| formula | space group | measured | functional | result |
|---|---|---|---|---|
| As₂O₅ | I2₁3 | As2O5 (phase not stated): density = 4.32 g/cm³ (described as amorphous powder) | DFT-HSE06 | theoretical least direct gap 4.71 eV; density 2.51 g/cm³; energy above competing phases 173 meV/atom |
| Gd₃SnC | Pm3̄m | - | DFT-r2SCAN | largest atomic moment 7.02 μB; magnetisation 2.11 T; size of the spin polarisation at Fermi level 57 %; lead of parallel spins over the best other order 34 meV per magnetic atom |
| AgCu₂S₄ | P3̄m1 | - | a learned potential, on a structure that the potential relaxed and DFT didn't | volume by a learned potential, on a structure that it relaxed and DFT didn't 18.57 Å³ per atom; formation energy by a learned potential, on a structure that it relaxed and DFT didn't -0.022 eV per atom; energy above rivals by a learned potential, on a structure that it relaxed and DFT didn't 140 meV per atom |
| Ba₂V₃F₁₂ | R3 | - | DFT-r2SCAN | largest atomic moment 2.09 μB; magnetisation 0.13 T; lead of parallel spins over the best other order -2.2 meV per magnetic atom |
| Mn2ScOsO6 | R3 | - | r2SCAN+U | density 6.46 g/cm³; energy above competing phases 35 meV/atom |
| SrGaGe | P6₃/mmc | - | DFT-r2SCAN | volume 24.8 Å³ per atom |
| RbAg2As | I41/amd | - | DFT-HSE06 | theoretical band gap 0.94 eV |
| TlCuF₆ | P1̄ | - | DFT-r2SCAN | density 6.24 g/cm³; cohesive energy 3.12 eV/atom |
| CsCu₂F₇ | Cmmm | - | DFT-r2SCAN | volume 14.3 Å³ per atom |
| wurtzite MnO | - | - | r2SCAN+U | spin polarisation of a current along its best direction 0.0 %; largest altermagnetic splitting 0.00 eV; mean altermagnetic splitting 0.000 eV; lead of the best altermagnetic order over the best other -46.0 meV per magnetic atom |
| K₂NiMnF₆ | I4/mmm | - | r2SCAN+U | volume 13.7 Å³ per atom |
| Cu₅In₄S₉ | C2 | - | DFT-PBE | density 4.60 g/cm³; energy above competing phases -2 meV/atom; cohesive energy 3.49 eV/atom; states at Fermi level 0.33 per eV per atom |
| ZrTi3Ni12 | P63/mmc | - | DFT-r2SCAN | volume 11.7 Å³ per atom |
| monoclinic K₂TeBr₆ | - | optical gap = 2.17 eV (optical) | DFT-HSE06 | theoretical band gap 2.76 eV |
| ThPO₄I | P2₁/c | - | the learned potential PET-MAD, at its own relaxed structure and not DFT's | volume in a learned potential, at its own relaxed structure 20.70 Å³ per atom; formation energy in a learned potential, at its own relaxed structures -2.903 eV per atom; energy above rivals in a learned potential, at its own relaxed structures -22 meV per atom |
| LuIr₂ | I4/mmm | - | DFT-PBE | net moment 0.18 μB per atom |
| CuAc₂O₄ | I4/mmm | - | DFT-r2SCAN | energy of formation -2.79 eV per atom |
| Mn₃Pd₂Pt | P4/mmm | - | DFT-PBE | volume 14.6 Å³ per atom |
| SrCuGe | P6₃/mmc | - | DFT-r2SCAN | width of the middle 80% of the filled Cu d states 1.29 eV |
| KSbSe₂ | C2/c | - | DFT-r2SCAN | density 3.95 g/cm³; energy above competing phases -22 meV/atom; cohesive energy 2.94 eV/atom |
| CaMgBeN2 | P21/c | - | DFT-HSE06 | theoretical least direct gap 3.40 eV |
| (POBr3)2(Br2) | P-1 | - | r2SCAN+D4 | volume 32.2 Å³ per atom |
| BeB₂O₄ | R3̄ | - | DD-r2SCANH | excess of the least direct gap over the band gap by DD-r2SCANH 0.00 eV |
| Li₅AuO₄ | Fddd | - | DFT-r2SCAN | electronic permittivity by r2SCAN 3.58 |
| ScCoNi₄ | F4̄3m | - | DFT-r2SCAN | energy of formation -0.21 eV per atom |
| Na₂TlFe₃O₆ | P1 | - | DFT-r2SCAN | net moment 0.00 μB per atom |
| RbPdCrF6 | F-43m | - | r2SCAN+U | largest atomic moment 2.48 μB; magnetisation 0.42 T; lead of parallel spins over the best other order 22 meV per magnetic atom |
| BaCo₂(PO₄)₂ | P3̄ | - | DFT-r2SCAN | theoretical least direct gap 2.37 eV |
| TlAgV2O6 | C2/c | - | DFT-r2SCAN | share of O p in the valence edge 26 %; share of Ag d in the valence edge 62 % |
| Na₃Cd₂Bi₃ | Cmcm | - | DFT (LDA) | energy of formation -0.23 eV per atom |
| TiMn₂Pt₃Sb₃ | Cc | - | DFT-r2SCAN | volume 20.1 Å³ per atom |
| Mn₃SeS₂ | Immm | - | DFT-r2SCAN | spin polarisation of a current along its best direction 0.0 %; largest altermagnetic splitting 0.00 eV; mean altermagnetic splitting 0.000 eV |